First-principles data

Nb5VMo2 (space group C2) was studied in PET-OMat-S (machine-learned potential), where its volume per atom equals 17.0 A^3/atom. Within r²SCAN, Li3Ti3Ir3SnSi2 (space group Imm2) (+1.5% biaxial strain in the (100) plane) is found to have a lowest zone-center optical phonon frequency (negative if imaginary) of 98.89 1/cm. Within SevenNet-l3i5 (machine-learned potential), Ba2Zn2OSe2F2 (space group I4/mmm) is found to have a volume per atom of 20.0 A^3/atom. KCdCl2Br (space group P4/mmm) was studied in r²SCAN, where its formation energy equals -1.63 eV/atom. Ta5Ru (space group Cmmm) (+1.5% uniaxial strain along [100]) was studied in r²SCAN (remark: without LO-TO splitting), where its highest phonon wavenumber at q = 0 (without LO–TO splitting) equals 199 1/cm. ordered Cs1.5Rb0.5Se (space group P-4m2) was studied in r²SCAN+D3(BJ), where its average electron effective mass equals 0.34 m₀. ordered Zr0.5Ti0.5Si (space group Amm2) was studied in r²SCAN, where its cell length a equals 3.679 Å, its length of lattice vector b equals 3.662 Å, its unit cell dimension c equals 9.680 Å, its crystallographic density D_x equals 4.973 g cm⁻³ and its mean nearest-neighbor separation equals 2.529 Å. Within B3PW91, lanthanum fluorosulfide (space group P-6m2) (on the lattice of LaSeF) is found to have a computed electronic band gap of 3.06 eV. When unstrained LaSF (P4/nmm) is measured, the band gap is 2.8 eV (optical absorption edge). FrK3Br4 (space group Cmmm) was studied in HSE06, where its computed smallest valence-to-conduction band gap at the same k-point equals 5.180 eV. MnFeCoSn (space group Pmmm) was studied in PBEsol (remark: without LO-TO splitting), where its highest phonon wavenumber at q = 0 (without LO–TO splitting) equals 273 1/cm. Cu2HgGeSTe2Se (space group Cm) was studied in PBEsol, where its formation energy equals -0.16 eV/atom. Zr2PdSb3 (space group P-4m2) (+3% biaxial strain in the (001) plane) was studied in PBEsol, where its volume per atom equals 22.5 A^3/atom. As4S3O (space group P1) was studied in HSE06+D3(BJ) (remark: doubtful), where its computed electronic band gap equals 0.68 eV. Sr2AlBiO6 (space group I4/m) was studied in HLE16 (remark: doubtful), where its ⟨ε_∞⟩ equals 4.761 and its orientationally averaged refractive index in the long-wavelength limit equals 2.182. Cd2HgSTe2 (space group I-4m2) was studied in rSCAN, where its volume per atom equals 31.8 A^3/atom. Within r²SCAN, copper(III) fluoride (space group R-3c) (-1.2% biaxial strain in the (10-10) plane) is found to have an energy difference ΔE with respect to the unstrained lattice of 1.109 meV atom⁻¹ and an average of the two in-plane principal stresses (tension taken as positive) of -1.321 GPa. ordered Al0.25In0.75N (space group P-43m) was studied in PET-OMAD-S (machine-learned potential), where its mixing energy relative to AlN and InN in the F-43m structure equals 26.46 meV atom⁻¹. tetragonal yttrium oxyfluoride was studied in LDA, where its volume per atom equals 12.7 A^3/atom. Experiment gives YOF (R-3m) a volume of 13.10 Å³/atom (diffraction). Within PBEsol, PdCo2Sn4 (space group R-3m) is found to have a formation energy of -0.22 eV/atom. Sr4ZnAl (space group P4/mmm) was studied in PBEsol (remark: without LO-TO splitting), where its highest phonon wavenumber at q = 0 (without LO–TO splitting) equals 188 1/cm. Within HSE06, K2YBiSe3S (space group Pm) is found to have a volume per atom of 29.0 A^3/atom. TiNb5 (space group Cmmm) (at 10 GPa) was studied in r²SCAN+SOC, where its density of electronic states g(E) within roughly 0.2 eV on either side of the Fermi level equals 1.400 states/eV per atom. Within PBEsol, Ag (space group Fm-3m) (-1.5% biaxial strain in the (111) plane) is found to have an electrical resistivity at 300 K of 1.5 micro-ohm cm. When unstrained Ag (Fm-3m) is measured, the resistivity is 1.59 μΩ cm (DC). elpasolite K2LiAlH6 (at 4.5 GPa) was studied in r²SCAN, where its cell length a equals 7.492 Å, its crystallographic density D_x equals 1.867 g cm⁻³, its mean nearest-neighbor separation equals 1.952 Å, its distance from potassium to the closest atom in its first coordination shell equals 2.652 Å, its d_max from K to its first coordination shell equals 2.652 Å and its relative volume change equals -10.57 %. As measured, K2LiAlH6 (R-3m) at ambient pressure has a density of 1.571 g/cm³.